Calculated properties

Q: What does TASK give for GaAl3N4 [P-4m2] (remark: doubtful)?
A: The direction-averaged hole mass mh (harmonic mean) is 0.685 m0.

Task: estimate the optB88-vdW result for Zn6SSe3Te2 [P3m1, #156] (under 1.5 GPa pressure).
Answer: CBM effective mass 0.10 m0

Q: What does PBE give for Ge2HfTiO6 [Fm-3m, #225]?
A: The calculated Eg (direct) is 1.686 eV.

Q: What does PET-OMat-S (machine-learned potential) give for YAlBN3 [P3m1, #156] (remark: without LO-TO splitting)?
A: The maximum zone-center phonon frequency (no LO-TO splitting) is 1173 cm-1.

Q: What does PBEsol give for LaAlSc2O6 [R32, #155] (cell parameters taken from LaSbSc2O6)?
A: The mean nearest-neighbor separation is 1.996 Å and the average distance from the Al site to its 3 nearest neighbors is 1.841 Å.

Task: estimate the LDA result for CoI2 [C2/m, #12].
Answer: magnetization M 0.13 Bohr magnetons per atom

Task: estimate the PET-OMAD-S+D3(BJ) (machine-learned potential) result for YSc2InN4 [I-4m2].
Answer: bulk modulus B0 187 GPa

Q: What does PBEsol give for PdPtSe2 [P-3m1, #164]?
A: The V/N is 18.1 Å^3/atom.

Task: estimate the WC result for a sheet of H2FeO2 (+1% biaxial strain in its plane).
Answer: WF 1.47 eV

Task: estimate the vdW-DF-C09 result for FeCr2S2Se2 [C2/m, #12] (biaxially strained by +1.6% in the (001) plane).
Answer: magnetization M 0.29 Bohr magnetons per atom

Task: estimate the PBEsol result for B2 MgAg [Pm-3m].
Answer: V/N 17.7 Å^3/atom
As measured, it has a volume of 17.64 Å³/atom (diffraction).

Task: estimate the SevenNet-l3i5 (machine-learned potential) result for NaSc2FeO6 [R-3, #148].
Answer: V/N 12.3 Å^3/atom

Q: What does PET-OMat-S (machine-learned potential) give for anti-Ruddlesden-Popper Ca4Sb2O [I4/mmm] (-1% biaxial strain in the (001) plane)?
A: The lowest zone-centre optic mode frequency (negative when imaginary) is 34.68 cm-1.

Task: estimate the LDA result for BeZnS2 [R3m, #160] (biaxially strained by +2% in the (0001) plane).
Answer: calculated band-gap energy 2.83 eV

Q: What does Stillinger-Weber (force field) give for ordered Cd0.25Hg0.75Se [P-43m, #215]?
A: The lowest zone-centre optic mode frequency (negative when imaginary) is 66.13 cm-1.

Q: What does SCAN give for ZnIn2Se4 [Aem2, #39] (biaxially strained by -1.2% in the (001) plane)?
A: The calculated Eg (direct) is 1.274 eV.
Experiment gives unstrained ZnIn2Se4 (alloy, I-42m) a smallest direct gap of 1.82 eV.

Task: estimate the PBE result for GaAlBSb3 [P3m1, #156].
Answer: formation energy per atom 0.19 eV/atom

Q: What does PET-OMat-S (machine-learned potential) give for Na3CuO2 [Ibam, #72] (biaxially strained by -0.8% in the (001) plane)?
A: The V/N is 13.9 Å^3/atom.

Q: What does optB86b-vdW give for Pb4TiRuTa2O12 [I4/mmm, #139]?
A: The DOS near EF (about ±0.4 eV) is 0.091 states/eV per atom.

Q: What does LDA give for Al4P3N [P-43m, #215]?
A: The direction-averaged hole mass mh (harmonic mean) is 0.391 m0, the Voigt–Reuss–Hill shear modulus is 59.22 GPa, the modulus of elasticity (Hill average) is 149.7 GPa, the elastic stiffness coefficient c11 is 160.0 GPa and the elastic stiffness coefficient c12 is 78.48 GPa.

Task: estimate the PBE result for Sn3As4 [P63/m].
Answer: V/N 33.7 Å^3/atom

Task: estimate the PET-OMat-S (machine-learned potential) result for TaSiC2 [P6_3mc, #186] (P3m1 ordered phase, 50% dissimilar pairs).
Answer: ΔE relative to the P3m1 ordered structure (25% unlike pairs) 76.71 meV per atom

Q: What does PET-OMAD-S+D3(BJ) (machine-learned potential) give for ordered In0.5Ga0.5Se [P-3m1, #164] (remark: without LO-TO splitting)?
A: The maximum zone-center phonon frequency (no LO-TO splitting) is 270 cm-1.

Q: What does LDA give for a sheet of In6TeSSe4 (remark: doubtful)?
A: The EA is 4.47 eV.